Within HSE, the (100) facet of VBiO3 in Pnma (slab thickness = 8.4 Å) is found to have a maximum site-projected spin moment of 1.670 μ_B. Ni2AuSn2 in P3m1 was studied in rMS-RPBEl, where its electronic density of states near the Fermi level (within about 0.4 eV) equals 0.390 states/eV per atom. A neutral Cu interstitial defect (Cu_i) in Ba2SrReO6 in C2/m (30-site supercell) was studied in HSE, where its electronic density of states near the Fermi level (within about 0.4 eV) equals 0.106 states/eV per atom. FrK2NbO4 in I-42m was studied in r²SCAN, where its calculated E_gap equals 4.3 eV. Within DFT-LDA, Li substituting for Ni in NiCuGa4 in Fmmm (1 in 4) is found to have an electronic density of states near the Fermi level (within about 0.4 eV) of 0.400 states/eV per atom. Ca6AuAg in I4/mmm was studied in vdW-DF2, where its electronic density of states near the Fermi level (within about 0.2 eV) equals 0.967 states/eV per atom. Within r²SCAN, HfNiP in Pnma is found to have a unit cell dimension a of 6.280 Å, a unit cell dimension b of 3.684 Å and a c-axis lattice parameter of 7.102 Å. Experiment gives it a = 6.24, b = 3.716, c = 7.135 Å (on the paper's own axes). Co4NiCu in P3m1 was studied in GGA-PBEsol, where its electronic density of states near the Fermi level (within about 0.4 eV) equals 0.921 states/eV per atom, its spin polarization ratio near the Fermi energy equals -57.00 %, its Hill shear modulus equals 93.43 GPa, its VRH Young's modulus equals 245.3 GPa, its elastic constant C11 equals 363.0 GPa and its elastic constant C12 equals 184.0 GPa. TiNi3Zn2 in P4/mmm was studied in OFR2, where its electronic density of states near the Fermi level (within about 0.2 eV) equals 0.666 states/eV per atom. Within LAK, a neutral Pt vacancy (V_Pt) (next to 3 La and 6 Sn) in LaPtSn in P31m (27-site supercell) is found to have an electronic density of states near the Fermi level (within about 0.4 eV) of 0.398 states/eV per atom. Sr2LaNbN4 in Pmn21 was studied in r2SCANh, where its calculated largest spacing between adjacent energy levels near the Fermi level equals 2.704 eV and its calculated gap between the highest occupied and lowest unoccupied levels equals 2.704 eV. Cs3AuO in P63/mmc was studied in HSE, where its bulk elastic modulus equals 7 GPa. A neutral Te vacancy (V_Te) in SnZnSeTe in Cm (36-site supercell) was studied in r2SCAN+SOC, where its calculated largest spacing between adjacent energy levels near the Fermi level equals 0.262 eV and its calculated gap between the highest occupied and lowest unoccupied levels equals 0.262 eV. TiNb3CN3 in R3m was studied in GGA-PBEsol, where its electronic density of states near the Fermi level (within about 0.2 eV) equals 0.377 states/eV per atom, its Hill shear modulus equals 176.2 GPa, its VRH Young's modulus equals 443.9 GPa, its elastic constant C11 equals 531.9 GPa, its elastic constant C12 equals 165.6 GPa and its elastic constant C13 equals 219.7 GPa. Within r²SCAN, the (100) facet of Cd2OSe in Pnma (slab thickness = 15.0 Å) is found to have a valence band maximum below the vacuum level of 5.0 eV. Lu5SbTeO12 in P1 was studied in MACE-MPA-0+D3(BJ) (machine-learned potential), where its max. Γ phonon freq. (computed cell) equals 651.1 1/cm and its mixing enthalpy with respect to R-3 Sb6TeO12 and R-3 Lu6TeO12 equals 10.71 meV/atom. Ba5Se2S2Te in Immm was studied in HSE, where its calculated E_gap equals 2.6 eV. An Al-on-Ga substitution (Al_Ga) (13-fold site) in BaPtPd2Ga4 in R-3m (substituted fraction x = 1/16) was studied in r²SCAN, where its unit cell dimension a equals 4.301 Å, its c-axis lattice parameter equals 29.47 Å, its mean dopant-site bond length (CN = 13) equals 2.827 Å and its per-atom volume change ΔV/V0 equals -0.054 %. An As-on-Ge substitution (As_Ge) (4-fold site) in SrAu2Ge2 in Cmme (substituted fraction x = 1/12) was studied in HSE (remark: doubtful), where its substitutional energy equals -0.1 eV. Fe5GaAl4 in P4/mmm was studied in r²SCAN (remark: doubtful: it relaxed to a cell whose proportions differ from the given one's by over 8%), where its lowest zone-center optical phonon frequency (negative if imaginary) equals 65.23 1/cm. The (100) facet of RhZn8 in I4/mmm (slab thickness = 8.2 Å) was studied in GGA-PBEsol, where its γ_surf equals 1.1 J m-2. A Sn-on-Ti substitution (Sn_Ti) (site 2 of 3) in Li2Ti6O13 in C2/m (substituted fraction x = 1/12) was studied in SevenNet-l3i5+D3(BJ) (machine-learned potential), where its substitutional energy equals 4.6 eV. Within r²SCAN, W substituting for In in YInO3 in P63cm (1 in 6) is found to have a substitutional energy of 1.1 eV. The (110) surface of Ba2SrCa in P4mm (10.1 Å film) was studied in r²SCAN, where its electronic density of states near the Fermi level (within about 0.2 eV) equals 1.379 states/eV per atom. TaRu2In in Fm-3m was studied in PET-OMAD-S (machine-learned potential), where its V/N equals 16 Å3/atom. Within DFT-LDA, CaTlSCl in R3m (remark: doubtful: it includes the strain energy of another functional's geometry) is found to have a formation energy per atom of -1.7 eV/atom. Within TASK, RbAlS2 in C2/c is found to have an average electron effective mass of 0.76 m₀. Within r2SCAN+SOC, an Au-on-Ga substitution (Au_Ga) (4-fold site) in Sr2ZnGa3Al4 in P-4m2 (substituted fraction x = 1/12) is found to have a substitutional energy of -0.7 eV. Within HSE, Pb3SeSTe in C2/c is found to have a mixing enthalpy with respect to Immm Pb3S2Te and Immm Pb3Se2Te of 2.416 meV/atom. Within r2SCAN+D3(BJ), a sheet of Na2PdCl6 in R-3 (4 layers) is found to have a calculated E_gap of 1.8 eV. Within PET-OMat-S (machine-learned potential), a neutral In-on-Pd antisite (next to 4 In and 8 Pd) in Pd5AuIn2 in I4/mmm (32-atom cell, from the pure elements) is found to have an E_form of -0.5 eV. A neutral La vacancy (V_La) in La2Ir4CuAs3 in P-4m2 (30-site supercell) was studied in r²SCAN, where its mean outward NN displacement Δr around the defect equals -0.025 Å and its largest displacement magnitude among host-lattice atoms equals 0.096 Å.